Calculations on Na3YCl6 (space group Fm-3m) with DFT-PBE yield a calculated lowest direct band-gap energy E_dir of 3.915 eV.
Calculations on LaScO3 (space group P-3m1) (same cell size and shape as LaYO3) with DFT-HSE06 yield a calculated lowest direct band-gap energy E_dir of 4.656 eV. As measured, unstrained LaScO3 (Pnma) has a band gap of 6.0 eV (onset of optical conductivity).
Calculations on Al2S3 (space group R-3c) (same cell size and shape as Fe2S3) with DFT-PBEsol yield a calculated lowest direct band-gap energy E_dir of 1.661 eV. Experimentally, unstrained Al2S3 (P61) has a band gap of 4.1 eV.
With HSE06@PBE, we obtain for wurtzite BeS a calculated lowest direct band-gap energy E_dir of 6.268 eV.
With PBE0, we obtain for hexagonal BN (+0.5% [1-100] uniaxial strain) a calculated lowest direct band-gap energy E_dir of 5.540 eV. Experimentally, BN (hexagonal layered, P63/mmc) has a smallest direct gap of 6.36 eV (film, 300 K, photocurrent excitation spectroscopy).
With DFT (LDA), we obtain for SiCN2H5BrCl2 (space group Pmm2) (at 0.5 GPa) a calculated lowest direct band-gap energy E_dir of 1.050 eV.
With DFT-PBEsol, we obtain for ordered AlP0.25As0.5Sb0.25 (space group P3m1) a calculated lowest direct band-gap energy E_dir of 0.394 eV.
With HSE06@PBE, we obtain for ordered Ge0.75Si0.25O2 (space group R-3) ((0001) in-plane biaxial strain of +1.2%) a calculated lowest direct band-gap energy E_dir of 3.122 eV.
With GW (G₀W₀@PBE), we obtain for NaMgAs (space group P4/nmm) ((001) in-plane biaxial strain of -1.5%) a calculated lowest direct band-gap energy E_dir of 1.750 eV.
With DFT-PBEsol, we obtain for a sheet of GeSSe (remark: doubtful: the gap is so narrow that the bands may be crossed or inverted) a calculated lowest direct band-gap energy E_dir of 0.680 eV.
With HSE06@PBE, we obtain for BiGaO3 (space group I4/mcm) a calculated lowest direct band-gap energy E_dir of 2.719 eV.
Calculations on Ge2SbInS5 (space group P3m1) with rVV10 yield a calculated lowest direct band-gap energy E_dir of 0.769 eV.
Calculations on ordered InTe0.25Se0.25S0.5 (space group P3m1) with GW (G₀W₀@PBE) yield a calculated lowest direct band-gap energy E_dir of 0.780 eV.
Calculations on a nanosheet of Al2NCl (biaxially strained in plane by +1.5%) with HSE06+D3(BJ) yield a calculated lowest direct band-gap energy E_dir of 3.634 eV.
With GW (G₀W₀@PBE), we obtain for ZrO2 (space group P42/nmc) ((100) in-plane biaxial strain of -3%) a calculated lowest direct band-gap energy E_dir of 5.440 eV. Experimentally, ZrO2 (tetragonal, P42/nmc) has a smallest direct gap of 5.87 eV (film, nanostructure, 5 nm layers in Al2O3 nanolaminate, Al2O3 absorption subtracted, optical transmission and reflection).
With DFT-r2SCAN, we obtain for tetragonal CaCl2 a calculated lowest direct band-gap energy E_dir of 5.946 eV. Measurements on CaCl2 (Pnnm) find a band gap of 10.5 eV (single crystal, XPS and quantum yield).
With PBE0, we obtain for Cu2S (space group P43212) (-0.5% [110] uniaxial strain) a calculated lowest direct band-gap energy E_dir of 2.583 eV. Measurements on Cu2S (γ (chalcocite), P21/c) find a smallest direct gap of 1.83 eV (film, 300 K, transmission and reflection).
Calculations on KCaCO3F (space group P-6m2) ((0001) in-plane biaxial strain of -3.6%) with HSE06@PBE yield a calculated lowest direct band-gap energy E_dir of 6.280 eV.
Calculations on gamma-Si3N4 (space group Fd-3m) (at 15 GPa) with HSE06@PBE yield a calculated lowest direct band-gap energy E_dir of 4.959 eV. Experiment gives Si3N4 (c (cubic), Fd-3m) at ambient pressure a band gap of 4.8 eV.
Calculations on alpha-NaOH (space group Cmcm) with PBE+D3 yield a calculated lowest direct band-gap energy E_dir of 2.859 eV.
With HSE06@PBE, we obtain for ordered In0.5Ga0.5S (space group P63mc) (same cell size and shape as InGaSe2) a calculated lowest direct band-gap energy E_dir of 1.164 eV.
With DFT-HSE06, we obtain for TiSiO4 (space group P-3m1) a calculated lowest direct band-gap energy E_dir of 4.798 eV.
Calculations on Ga2S2Te (space group I41md) (-3.6% biaxial strain in the (001) plane) with PBE0@PBE yield a calculated lowest direct band-gap energy E_dir of 3.412 eV.
Calculations on InAl2Sb3 (space group I-4m2) with RPBE yield a calculated lowest direct band-gap energy E_dir of 0.524 eV.